Simulation summary

Crystal  Symmetry  Case  Functional  Remark  Result  experiment
VNi$_{2}$Ga intermetallic  P4/mmm  -  vdW-DF-cx  doubtful: it includes the strain energy of another functional's geometry  formation energy from the elements -0.29 eV/atom  -
magnesium cadmium sulfide (MgCdS$_{2}$)  Pmc2$_{1}$  (010) slab, 21.1 Å film  GGA-PBEsol  -  VBM depth below vacuum 6.43 eV  -
tetragonal Zn$_{2}$TiO$_{4}$  -  Si-on-Zn substitution (6-fold site), 1 in 8  r2SCAN+rVV10  -  net spin magnetization integrated over the cell 2 μ_B; maximum atom-resolved spin moment 0.665 μ_B  -
La2NiTiO6  R-3  -  PBEsol+DMFT  not the ground state  max. long-lived d moment (PM state) 1.837 μ_B; largest equal-time local magnetic moment of any d shell 1.888 μ_B  -
Ti$_{2}$TaRu$_{3}$ intermetallic  Cmmm  (010) slab, 19.5 Å film  WC  -  density of states N(E) averaged over approximately E$_{F}$ ± 0.2 eV 0.569 states/eV per atom  -
pyrite-type SiN$_{2}$  -  -  HSE06  -  a-axis length 4.421 Å  a = 4.437 Å
YZn$_{2}$Al$_{2}$ intermetallic  I4/mmm  Ga-on-Al substitution, 1 in 10  GGA-PBEsol  -  density of states N(E) averaged over approximately E$_{F}$ ± 0.4 eV 0.274 states/eV per atom  -
Pd$_{3}$Au$_{3}$Ag intermetallic  P6$_{3}$/m  -  EAM (force field)  -  single-crystal elastic constant C44 28.39 GPa; Poisson's ratio (Hill) 0.397; longitudinal wave speed c$_{L}$ in a polycrystal 3.798 km s⁻¹; polycrystalline shear wave velocity 1.572 km s⁻¹; elastic Debye temperature θ$_{D}$ 210.2 K  -
tolbachite (CuCl$_{2}$)  -  atomically thin sheet, 1 layer  r2SCAN+D3(BJ)  -  maximum atom-resolved spin moment 0.552 μ_B  -
InGaAsSb  P3m1  Pb-on-In substitution, 1 in 9  r²SCAN  -  computed energy gap between occupied and unoccupied states 0.000 eV  -
Ag2Al2Se3Te  C2  -  HSE06  -  a-axis length 12.66 Å; lattice constant b 6.057 Å; c 6.169 Å  -
Cs$_{3}$Bi$_{3}$S$_{3}$Te$_{2}$Se  Cm  -  WC  doubtful: it includes the strain energy of another functional's geometry  formation energy from the elements -0.73 eV/atom  -
Ti$_{3}$Fe$_{5}$RuSiGe$_{2}$  Cm  -  GGA-PBEsol  -  formation energy from the elements -0.65 eV/atom  -
lithium barium rhenium nitride (LiBa$_{2}$ReN$_{4}$)  P2$_{1}$/m  -  HSE06  -  computed largest gap near E$_{F}$ 2.884 eV; computed energy gap between occupied and unoccupied states 2.884 eV  -
titanium bismuth nitride (Ti$_{6}$Bi$_{2}$N)  P$\bar{3}$m1  (0001) slab, 14.4 Å film  HISS  -  work function Φ 4.00 eV  -
Zr2GaC  R-3m  (11-20) surface, 8.2 Å film  r²SCAN  -  nearest-neighbor distance averaged over all atoms 2.374 Å; slab thickness d between the centres of the outermost atoms 6.558 Å; minimum atomic pair distance r$_{min}$ 2.172 Å  -
magnesium beryllium nitride (MgBe$_{2}$N$_{2}$)  P$\bar{3}$m1  (10$\bar{1}$1) slab, 9.1 Å film  PBEsol+D3  -  electron affinity 1.07 eV  -
titanium niobium nitride (Ti$_{2}$Nb$_{4}$N$_{3}$)  Cm  W-on-Nb substitution (site 3 of 3), 1 in 12  rev-vdW-DF2  doubtful: it includes the strain energy of another functional's geometry  substitution energy 0.79 eV  -
magnesium indium gallium telluride (MgInGaTe$_{4}$)  I$\bar{4}$  neutral In antisite on the Ga site, 35-atom cell  HSE06  -  mean outward displacement of first-shell atoms from the defect site 0.155 Å; maximum displacement of a host atom from its unrelaxed position 0.155 Å  -
PtZn intermetallic  Pmmn  -  r²SCAN  -  V/N 14.5 Å³ per atom  PtZn (P4/mmm): volume 14.40 Å³/atom (diffraction)
Ca3ScCoO6  R-3c  Sn substituting for Co, 1 in 4  GGA-PBEsol  -  net spin magnetization integrated over the cell 1 μ_B; maximum atom-resolved spin moment 0.435 μ_B  -
Mn$_{2}$Fe$_{5}$ intermetallic  P$\bar{1}$  (100) slab, 8.7 Å film  HSE12s  -  computed energy gap 0.00 eV  -
KMgH$_{9}$C$_{2}$O$_{10}$  P$\bar{1}$  neutral O self-interstitial, 46-atom cell, from the pure elements  PBEsol+D3  doubtful: it includes the strain energy of another functional's geometry  formation energy E$_{f}$ 2.83 eV  -
lanthanum chromium phosphide (LaCr$_{2}$P$_{2}$)  I4/mmm  -  LDA  -  density of states N(E) averaged over approximately E$_{F}$ ± 0.2 eV 0.876 states/eV per atom; spin polarization around the Fermi energy 37.05 %; maximum atom-resolved spin moment 0.946 μ_B  -